Task: estimate the optB88-vdW result for titanium diselenide (TiSe2) in P-3m1, trigonal (on the lattice of HfSe2).
Answer: elastic tensor component C33 11.79 GPa, elastic tensor component C44 7.26 GPa and Voigt-Reuss-Hill Poisson ratio ν_VRH 0.136
Measurements on unstrained TiSe2 (trigonal, P-3m1) find a C33 of 39 GPa (single crystal, inelastic neutron scattering) and a C44 of 14.3 GPa (single crystal, inelastic neutron scattering).

Task: estimate the r2SCAN meta-GGA result for ZrSn3S8 in R-3m, rhombohedral.
Answer: electron effective mass 0.46 m_0

Task: estimate the DFT (PBE) result for rocksalt scandium mononitride in Fm-3m, cubic (-1.5% biaxial strain in the (001) plane).
Answer: wavenumber of the lowest-lying optical phonon at the Brillouin zone centre (negative if imaginary) 243.4 cm^-1

Task: estimate the DFT-LDA result for Mn2AuAl in P4/mmm, tetragonal.
Answer: cell volume per atom 14 Å3/atom

Q: What does r2SCAN meta-GGA give for Ti3CN2 in C2/m, monoclinic?
A: The cell volume per atom is 10 Å3/atom.

Task: estimate the DFT (PBEsol) result for trigonal selenium in P3121, trigonal (remark: doubtful: it relaxed to a cell whose proportions differ from the given one's by over 8%).
Answer: elastic tensor component C33 105.3 GPa, elastic tensor component C44 39.89 GPa and Voigt-Reuss-Hill Poisson ratio ν_VRH 0.224
Experimentally, Se (P3121) has a C33 of 74.1 GPa (hexagonal, single crystal, 300 K), a C44 of 18.3 GPa (single crystal) and a Poisson's ratio of 0.27.

Task: estimate the DFT (PBEsol) result for LaScNb2O8 in C2, monoclinic (remark: doubtful: it includes the strain energy of another functional's geometry).
Answer: ΔH_f -3.1 eV/atom

Task: estimate the DFT (PBEsol) result for pyrite-type zinc disulfide.
Answer: B_0 88 GPa

Q: What does rev-vdW-DF2 give for GaBS2 in P-6m2, hexagonal (-2.4% biaxial strain in the (0001) plane)?
A: The a is 3.208 Å, the unit-cell parameter c is 14.87 Å, the volumetric mass density is 3.624 g/cc, the mean nearest-neighbour distance is 2.063 Å, the d_min(S–first shell) is 2.029 Å and the longest S bond length in the first coordination shell is 2.250 Å.

Q: What does DFT (PBEsol) give for InScN2 in P3m1, trigonal?
A: The electron effective mass is 0.20 m_0.

Task: estimate the DFT (PBEsol) result for niobium metal (Nb) in Im-3m, cubic.
Answer: B_0 184 GPa
When it is measured, the bulk modulus is 170.3 GPa (bcc).

Task: estimate the DFT (PBEsol) result for D022 tantalum trialuminide (on the lattice of TaGa3).
Answer: mean nearest-neighbour distance 2.671 Å and Al-site bond length averaged over the 12 nearest neighbours 2.802 Å